Computed values

Compound & Space group & System & Theory & Remark & Result & measured \\
\hline
Ni2 O9 Ta2 Zn2 & #165 & - & PBE+U & - & largest spin moment on one atom 1.790 μB & - \\
Ba1 Fe2 I2 P2 & #71 & +1% uniaxial strain along [100] & DFT (PBEsol) & - & net moment 0.3 μB per atom & - \\
nitratine (NaNO3) & R-3c & -0.75% biaxial strain in the (0001) plane & PET-OMAD-S (machine-learned potential) & - & volume 12 Å³ per atom & unstrained NaNO3 (R-3c): volume 12.50 Å³/atom (diffraction) \\
zinc metatitanate (ZnTiO$_{3}$) & #33 & +3% biaxial strain in the (001) plane & r2SCAN meta-GGA & - & energy relative to the unstrained cell 15.34 meV/atom; mean in-plane stress, positive in tension 7.709 GPa & - \\
Ir1 Ru1 & #187 & - & MACE-MPA-0 (machine-learned potential) & - & energy of formation 0.0 eV per atom & - \\
Hf2 S2 Se1 Te1 & - & two-dimensional crystal, +1.5% biaxial strain in its plane & DFT (PBEsol) & - & ionization potential 5.6 eV & - \\
PbTiO3 & Amm2 & - & SevenNet-l3i5 (machine-learned potential) & - & volume 13 Å³ per atom & PbTiO3 (P4mm): volume 12.67 Å³/atom (158 K, diffraction) \\
Ga1 N2 Sc1 & #166 & on the lattice of InGaN2 & GW (G₀W₀@PBE) & - & calculated band gap 2.5 eV & - \\
Fe3 Mn1 & #221 & - & DFT-LDA & doubtful: it includes the strain energy of another functional's geometry & energy of formation 0.3 eV per atom & - \\
Nb1 O4 Ru1 & #65 & +1% biaxial strain in the (010) plane, other dimensions held & DFT (PBE) & - & density of states within about 0.2 eV of the Fermi level 0.677 states/eV per atom & - \\
B1 lead selenide & - & - & DFT (PBE) & - & shear modulus (Hill average) 27.96 GPa; Young's modulus (Hill average) 70.36 GPa; elastic constant C11 119.7 GPa; elastic constant C12 12.81 GPa; elastic constant C44 17.56 GPa & shear modulus 25.3 GPa (300 K, ultrasonic pulse-echo), Young's modulus 66.9 GPa (clausthalite), C11 117.8 GPa (cubic, single crystal, 298 K), C12 19 GPa (300 K), C44 15.9 GPa (300 K) \\
rutile titanium dioxide & #136 & +1.5% biaxial strain in the (001) plane & PBE0 & - & calculated band gap 4.0 eV & unstrained TiO2 (rutile, P42/mnm): band gap 3.05 eV \\
Ag1 Au2 & #63 & on the lattice of PdAu2 & DFT (PBE) & - & density of states within about 0.2 eV of the Fermi level 0.287 states/eV per atom & - \\
Hf1 Si2 Ti1 & #65 & - & DFT (PBE) & - & density of states within about 0.2 eV of the Fermi level 0.492 states/eV per atom; mean Fermi velocity 4.056 10⁵ m/s & - \\
Ag2 Nb1 O6 Ta1 & #146 & +3% biaxial strain in the (0001) plane, other dimensions held & HSE06 hybrid DFT & - & calculated band gap 3.7 eV & - \\
Fe5 Ni1 & #65 & -1.5% biaxial strain in the (001) plane & DFT (PBE) & - & lattice constant a 3.982 Å; lattice constant b 8.516 Å; lattice constant c 4.093 Å; density 8.085 g/cm³; mean distance to the nearest neighbour 2.443 Å; shortest distance from Ni to its first shell of neighbours 2.446 Å & - \\
Ga1 In2 N3 & #156 & - & DFT (PBEsol) & - & lattice constant a 3.417 Å; lattice constant c 16.75 Å; density 6.695 g/cm³; mean distance to the nearest neighbour 2.055 Å & - \\
Ge5 K2 Mn3 O14 & #2 & - & PBE+U & - & largest spin moment on one atom 4.590 μB & - \\
carbon (C) & - & two-dimensional crystal, -0.5% biaxial strain in its plane & DFT-LDA & - & energy relative to the unstrained cell 1.763 meV/atom; mean in-plane stress, positive in tension -2.205 N/m & - \\
NiPt & R-3m & - & DFT (PBE) & - & density 15.54 g/cm³; mean distance to the nearest neighbour 2.641 Å; lattice constant a 2.714 Å; lattice constant c 12.76 Å; mean distance from the Pt site to its 12 nearest neighbours 2.677 Å & - \\
Ga4 S1 Se1 Te2 & #156 & - & HSEsol & - & calculated band gap 1.0 eV & - \\
Al1 As1 In4 Sb4 & #166 & - & DFT-LDA & - & density of states within about 0.2 eV of the Fermi level 0.584 states/eV per atom & - \\
Cd1 Mg1 S4 Zn2 & #156 & - & r2SCAN meta-GGA & - & volume 22 Å³ per atom & - \\
CuAu-ordered AlGaAs2 & P-4m2 & - & HSE06@PBE & - & calculated smallest direct gap 1.554 eV & - \\